magnesia (space group Ibam), P$_{\mathrm{O}}$ (site 2 of 3), 1 out of 24
functional: CAM-B3LYP
calculated gap between filled and empty levels: 4.787 eV
net spin moment of the cell: 1 μB
largest spin moment on one atom: 0.460 μB

1T-platinum diselenide (space group P$\bar{3}$m1), Cd$_{\mathrm{Pt}}$, 1 out of 9
functional: rev-vdW-DF2
density of states within about 0.4 eV of the Fermi level: 0.286 states/eV per atom

Pd2BiO4 (space group P-1)
functional: DFT-r2SCAN
density of states within about 0.4 eV of the Fermi level: 0.212 states/eV per atom

HfZrO4 (space group P4/nbm)
functional: DFT-PBEsol
remark: doubtful: the cell and its end members may not have kept one structure
energy of mixing from ZrO2 and HfO2 in the P4/nbm structure: 1.926 meV/atom

molybdenum oxytrichloride (space group C2), neutral V$_{\mathrm{O}}$, 30-atom supercell
functional: DFT-HSE06
remark: doubtful
calculated widest gap near the Fermi level: 1.249 eV

LaVO4 (space group P21/c), Sc substituting for La, 1 in 4
functional: DFT-HSE06
calculated widest gap near the Fermi level: 4.735 eV
calculated gap between filled and empty levels: 4.735 eV
observed: undoped LaVO4 (monoclinic monazite, P21/c): band gap = 3.5 eV (powder)

Mn$_{3}$Sb, (111)-oriented film, approximately 9 Å thick
functional: DFT-HSE06
net magnetic moment: 2.83 μB/atom

SrPtAgGa$_{2}$ (100) surface (space group P4/nmm), film 6.6 angstroms in thickness
functional: HSE12s
calculated band gap: 0.00 eV